First-principles data

Compound, Space group, Case, experiment, Theory, Remark, Result
Mg2SnZn3S3Se3, "P31m, no. 157", "(10-10) facet, 12.1 Å film", -, DFT-PBE, -, calculated band gap 1.5 eV
PbSi5C6, "P3m1, no. 156", -, -, DFT-PBEsol, -, lattice parameter a 3.175 Å; lattice constant c 15.76 Å
SnO2, P3121, "(0001) surface, 6.3 Å film", -, DFT-r2SCAN, doubtful: it includes the strain energy of another functional's geometry, surface formation energy 1.0 J/m2
TiOBr, Pmmn, "sheet, 1 layer", -, vdW-DF-cx, -, work function φ 4.7 eV
ZrNbBSi, "R3m, no. 160", "(11-20) facet, 3.4 Å film", -, RPBE, doubtful: it includes the strain energy of another functional's geometry, surface formation energy 1.9 J/m2
1T-SnSe2, P-3m1, -, volume = 25.73 Å³/atom (diffraction), PBE+D3(BJ), -, cell volume per atom 25 Å3/atom
cubic antiperovskite Ca3PbO, -, -, -, DFT-PBEsol, -, calculated energy gap between occupied and unoccupied states 0.000 eV
ordered Ta0.5Nb0.5C, "P-6m2, no. 187", -, -, SevenNet-l3i5 (machine-learned potential), -, cell volume per atom 12 Å3/atom
Pb2TeS, P4/mmm, -, -, B3PW91, doubtful: it includes the strain energy of another functional's geometry, "E_mix (ref. PbS and PbTe, both Fm-3m) 90.97 meV atom⁻¹"
LiZn, -, "(111) film, about 11 Å thick", -, DFT-PBE, -, electronic density of states near the Fermi level (within about 0.2 eV) 0.371 states/eV per atom
SnHfSi2O8, "Imm2, no. 44", -, -, DFT-PBE, -, harmonic average of the effective mass of holes over crystal directions 1.670 mₑ; maximum phonon frequency at Γ (simulation cell) 850.3 cm⁻¹
ordered Hf0.75Zr0.25N, "R-3m, no. 166", -, -, DFT-PBE, -, formation energy from the elements -1.7 eV/atom
ordered Sc0.5Al0.5N, "P4/mmm, no. 123", -, -, DFT (LDA), -, cell volume per atom 10 Å3/atom
LaTiO3, I4/mcm, -, LaTiO3 (Pm-3m): volume = 12.05 Å³/atom (diffraction), DFT-PBE, -, cell volume per atom 12 Å3/atom
InGaAl2O6, Cm, -, -, PBE0@PBE, -, calculated maximum gap around the Fermi energy 4.623 eV; calculated energy gap between occupied and unoccupied states 4.623 eV
BaPbHfZrO6, "Pmmm, no. 47", -, -, revPBE, -, formation energy from the elements -2.7 eV/atom
CoNiSi2, "Pmn2_1, no. 31", "(100) facet, 6.3 Å film", -, PET-OMat-S (machine-learned potential), -, surface formation energy 1.9 J/m2
LaRu2Si2, "I4/mmm, no. 139", "Ag-for-Ru substitution (Ag_Ru), 1 in 10", -, DFT-PBE, -, ΔE_sub 1.5 eV
Ga3P2As, "Cm, no. 8", "neutral Ga-site vacancy (V_Ga) (site 4 of 6), 36-atom cell", -, DFT-r2SCAN, -, average outward displacement of the defect's nearest neighbors -0.143 Å; maximum host-atom displacement 0.238 Å
ThCo2Si2, "I4/mmm, no. 139", -, -, MACE-MPA-0 (machine-learned potential), without LO-TO splitting, maximum zone-center phonon frequency (no LO-TO splitting) 360 cm⁻¹
ScPdSb, "Imm2, no. 44", "neutral Sb-on-Sc antisite defect (Sb_Sc), under +0.75% of biaxial strain in the (110) plane (on the ordered crystal's own axes), 24-atom cell, from the pure elements", -, DFT-PBEsol, -, formation energy E_f 2.9 eV
Y2PN, P4/mmm, -, -, WC, -, bulk modulus B 113 GPa
Sc3AlN4, R-3m, "(11-20) surface, 4.6 Å film", -, DFT-HSE06, -, E_vac − E_VBM 3.8 eV
Ti2ZnSn, "Pmmm, no. 47", "(110) facet, 11.8 Å film", -, DFT-PBEsol, -, electronic density of states near the Fermi level (within about 0.2 eV) 1.057 states/eV per atom
ReRu, "R-3m, no. 166", "(11-20) facet, 8.1 Å film", -, LDA (VWN), -, electronic density of states near the Fermi level (within about 0.2 eV) 1.022 states/eV per atom
ordered In0.6Ga0.4P0.4As0.6, "Imm2, no. 44", -, -, DFT-PBEsol, -, density 5.170 g/cm³; mean nearest-neighbour distance 2.465 Å; lattice parameter a 4.104 Å; length of lattice vector b 20.64 Å; lattice constant c 5.845 Å; average distance between Ga and its 4 nearest neighbours 2.434 Å
SbPbAsO6, P312, "(11-20) surface, 7.8 Å film", -, DFT-PBEsol, -, CBM depth below vacuum 4.6 eV
NiSi, -, "(001) film, about 11 Å thick, with Co for the outermost Ni", -, DFT (LDA), -, work function φ 4.7 eV
ordered Al0.25Ga0.75Te0.25Se0.25S0.5, -, ultrathin sheet, -, HSE06@PBE, -, calculated band gap 1.9 eV
In2GaAlO6, P-6m2, "Hg substituting for Al, 1 in 4", -, DFT-PBE, "doubtful: the moment doesn't fit the electron count, so bands are partly filled on this k-mesh", net magnetic moment of the simulation cell (spin only) 0.876 μB; largest single-site spin moment (m_max) 0.181 μB
MoReS2Se2, "Cm, no. 8", "ultrathin sheet, 2 layers", -, PBE+D3(BJ), doubtful, work function φ 4.5 eV
HfTaV4, "F-43m, no. 216", "Mo-for-Ta substitution (Mo_Ta), 1 in 4", -, DFT-PBE, -, ΔE_sub 0.0 eV